TiWIrAl [F-43m] / LDA+SOC / density of states within about 0.2 eV of the Fermi level 1.007 states/eV per atom / mean Fermi velocity 3.154 10⁵ m/s
IrPt [P-6m2, No. 187] / PBE / energy of formation 0.18 eV/atom
In2PSb [R-3m, No. 166] / PBEsol / bulk modulus 66 GPa
LaCo2B2 [I4/mmm, No. 139], +3% [001] uniaxial strain, lateral dimensions fixed / PBEsol (remark: without LO-TO splitting) / top optical phonon 603 cm-1
VFeBi [F-43m] / PBEsol / bulk modulus 157 GPa
cubic Laves phase LaRh2 / r²SCAN+SOC / density of states within about 0.2 eV of the Fermi level 0.473 states/eV per atom
MoCo2Al [P4/mmm, No. 123] / PBEsol / resistivity times mean free path, ρλ (mean over directions) 12.73 10⁻¹⁶ Ω m² / resistivity times mean free path, ρλ (in the basal plane) 12.24 10⁻¹⁶ Ω m² / resistivity times mean free path, ρλ (along c) 13.85 10⁻¹⁶ Ω m² / Poisson's ratio (Hill average) 0.246 / longitudinal speed of sound in a polycrystal 7.131 km/s / transverse speed of sound in a polycrystal 4.137 km/s
Ag [Fm-3m], -0.75% biaxial strain in the (001) plane / r2SCAN / volume 17.2 Å³/atom; vs observed: unstrained Ag (Fm-3m): volume = 16.87 Å³/atom (diffraction)
delafossite CuGaO2 [R-3m, No. 166], at 2.5 GPa / PET-OMAD-S (machine-learned potential) / volume 10.7 Å³/atom; vs observed: CuGaO2 (R-3m) at ambient pressure: volume = 11.32 Å³/atom (diffraction)
Ir3Rh [Pm-3m] / PET-OMAD-S (machine-learned potential) / shear modulus (Hill average) 238.3 GPa / Young's modulus (Hill average) 587.7 GPa / highest zone-centre vibration of the computed cell 213.1 cm⁻¹ / energy of mixing from Ir and Rh in the Fm-3m structure -8.276 meV/atom / Poisson's ratio (Hill average) 0.233 / longitudinal speed of sound in a polycrystal 5.810 km/s
B1 YAs / PET-MAD-S 1.6 (machine-learned potential) / volume 24.6 Å³/atom; vs observed: volume = 24.21 Å³/atom (diffraction)
C54 TiSi2 [Fddd, No. 70] / PET-OMAD-S (machine-learned potential) / bulk modulus 138 GPa; vs observed: bulk modulus = 148.9 GPa (single crystal, Hill average of Nakamura's measured elastic constants)
LiBSiO4 [I-4], +1.6% biaxial strain in the (001) plane, other dimensions held / PET-OMAD-S (machine-learned potential) / energy relative to the unstrained cell 2.999 meV/atom / mean in-plane stress, positive in tension 3.042 GPa
wurtzite ZnS, ε_biax = +1.5% in the (0001) plane / PET-OMat-S (machine-learned potential) / volume 20.7 Å³/atom; vs observed: unstrained ZnS (P63mc): volume = 19.81 Å³/atom (diffraction)
MoAs [I41md] / LDA / density of states within about 0.2 eV of the Fermi level 0.701 states/eV per atom / mean Fermi velocity 3.424 10⁵ m/s
GaBP2 [P-4m2] / PBEsol / energy of formation -0.20 eV/atom